Computed values

Within r²SCAN+rVV10, GeCrTe₃ [R3̄, no. 148] is found to have a highest spin moment of any atom of 3.262 μ_B. As measured, it has an ordered moment of 3 μB (layered van der Waals crystal, ferromagnetic, single crystal, for Cr, 10 K, magnetization).

Ge_Al in W₂AlGaB₂ [C2, no. 5] (1-in-5 replacement) was studied in PBEsol (remark: doubtful: it includes the strain energy of another functional's geometry), where its substitution energy equals 1.03 eV.

A (110) slab of ordered Sn₀.₅Ge₀.₅Se [Cmc2₁, no. 36] (4.2 Å thick layer) was studied in HSE06@PBE, where its calculated minimum direct band gap equals 1.851 eV.

LuSc2N3 [P-3m1] was studied in PET-OMAD-S (machine-learned potential), where its stiffness matrix element C44 equals 156.8 GPa and its Poisson's ratio from the Hill-averaged bulk and shear moduli equals 0.174.

Within r2SCAN, Siᵢ⁰ in R8 Si (32-site supercell, all Δμ = 0 relative to the elemental phases) (remark: doubtful: it includes the strain energy of another functional's geometry) is found to have a defect formation enthalpy ΔHf of 3.01 eV.

Within r2SCAN, In_Si (site 1 of 2) in hR6-CaSi₂ (1-in-16 replacement) is found to have a substitution energy of 0.52 eV.

Within HSE06@PBE, a (010) slab of ordered In₀.₂₅Al₀.₇₅As [Cm, no. 8] (8.2 Å thick layer) is found to have a calculated minimum direct band gap of 2.160 eV.

Within LDA, Mo_Te⁰ (site 1 of 2) in a sheet of MoTe₂ (simulation box of 36 atoms) is found to have an electronic density of states near the Fermi level (within about 0.4 eV) of 0.345 states/eV per atom.

A (001) slab of Ge-III (5.4-Å-thick slab passivated with hydrogen) was studied in PBE, where its electron affinity equals 3.44 eV.

Within PBEsol, a (001) slab of YGe₃ [Cmcm, no. 63] (9.7 Å thick layer) is found to have a calculated VBM–CBM gap of 0.00 eV.

A neutral O vacancy (site 2 of 4) in VTa2NbO8 [Cmm2] (24-atom cell) was studied in PBE, where its average outward relaxation of the first-neighbor shell around the defect equals -0.058 angstrom and its maximum host-atom displacement equals 0.173 angstrom.

Hf_W (site 2 of 2) in ordered W₀.₅Mo₀.₅N [P3m1, no. 156] (1-in-8 replacement) was studied in r2SCAN, where its electronic density of states near the Fermi level (within about 0.4 eV) equals 0.418 states/eV per atom.

Within MACE-MPA-0+D3(BJ) (machine-learned potential), Va_Li⁰ in rock-salt LiCl (lithium-rich, 32 atoms/cell) is found to have a defect formation enthalpy ΔHf of 4.40 eV.

Within rVV10, a (101̄0) slab of HfN [P6₃/mmc, no. 194] (10.9 Å thick layer) is found to have a work function of 4.13 eV. In experiments on HfN (Fm-3m), the work function is 3.7 eV.

Within PBE, Va_Ni⁰ in L12 MnNi₃ (simulation box of 32 atoms) is found to have an electronic density of states near the Fermi level (within about 0.4 eV) of 1.077 states/eV per atom, a spin polarization near the Fermi level of 2.06 %, a M_tot per cell of 37.85 μ_B and a highest spin moment of any atom of 3.334 μ_B.

Sn_Si⁰ (site 1 of 3) in Sn₂Si₅Ge₇ [Imm2, no. 44] (simulation box of 28 atoms) was studied in PBEsol, where its average outward relaxation of the first-neighbor shell around the defect equals 0.174 angstrom and its maximum host-atom displacement equals 0.198 angstrom.

Within PET-OMat-S (machine-learned potential), Hg substituting for In in Pt5InAs [P4/mmm] (1 in 4) is found to have a substitution energy of 1.66 eV.

Within PBEsol, the (100) surface of GaPb2Sn2 [P2/c] (18.3 Å film) is found to have an E_surf of 0.46 J/m².

Within r²SCAN+rVV10, Re₃Co [P6₃/mmc, no. 194] is found to have an atomic volume of 13.4 Å³ per atom.

The (110) surface of orthorhombic tridymite (SiO2) [C2221] (4.4 Å film) was studied in PBE, where its mean nearest-neighbor separation equals 1.639 angstrom, its extent of the slab's atomic coordinates along the surface normal equals 2.290 angstrom and its smallest interatomic separation equals 1.617 angstrom.

Within RPBE, the (11-20) surface of wurtzite CdS [P63mc] (10.5 Å film) is found to have an electron affinity of 4.15 eV. Experimentally, CdS (P63mc) has an electron affinity of 4.5 eV.

A 2D sheet of BiSbS₂I₂ [Pmc2₁, no. 26] (1 layer thick) was studied in PET-MAD-S 1.6+D3(BJ) (machine-learned potential), where its cleaving energy equals 0.47 J/m².

W_Ta⁰ in WTaS₂Se₂ [P6̄m2, no. 187] (24-site supercell, all Δμ = 0 relative to the elemental phases) was studied in MACE-MPA-0 (machine-learned potential) (remark: doubtful: it includes the strain energy of another functional's geometry), where its defect formation enthalpy ΔHf equals 0.46 eV.

A (112̄0) slab of alpha-GeTe (4.2 Å thick layer) was studied in PBE, where its E_surf equals 0.18 J/m².

Within PBEsol, beta-MgPd₃ (remark: doubtful) is found to have an electronic density of states near the Fermi level (within about 0.4 eV) of 0.825 states/eV per atom.

Si_Hf in ordered Hf₀.₅Zr₀.₅O₂ [Cmmm, no. 65] (1-in-4 replacement) was studied in SevenNet-0 (machine-learned potential), where its substitution energy equals 4.14 eV.

Sn_Bi in LiBiF₆ [R3̄, no. 148] (1-in-4 replacement) was studied in PBE, where its a-axis length equals 5.412 angstrom, its unit-cell edge length c equals 14.16 angstrom, its doped-site bond distance d_avg, averaged over the 6 nearest neighbours equals 2.003 angstrom and its change in average atomic volume equals 0.897 %.

Sn₂ZnO₃ [P2₁/m, no. 11] was studied in PBE+D3(BJ), where its electron effective mass m* equals 0.52 m_e.

ordered Mg₀.₅Zn₀.₅Cl₂ [C2/m, no. 12] was studied in PET-OMat-S+D3(BJ) (machine-learned potential), where its G_Hill equals 14.07 GPa and its Hill-averaged Young's modulus equals 35.39 GPa.

Within PBE+U, cuprite (Cu₂O) is found to have a calculated minimum direct band gap of 0.577 eV. Measurements on it find a band gap of 2.2 eV (direct).

Within rigid-ion Morse (force field), the (100) surface of SnGeO4 [Cmmm] (9.7 Å film) is found to have an E_surf of 2.15 J/m².

NbC [F4̄3m, no. 216] was studied in PBE, where its electronic density of states near the Fermi level (within about 0.4 eV) equals 0.499 states/eV per atom.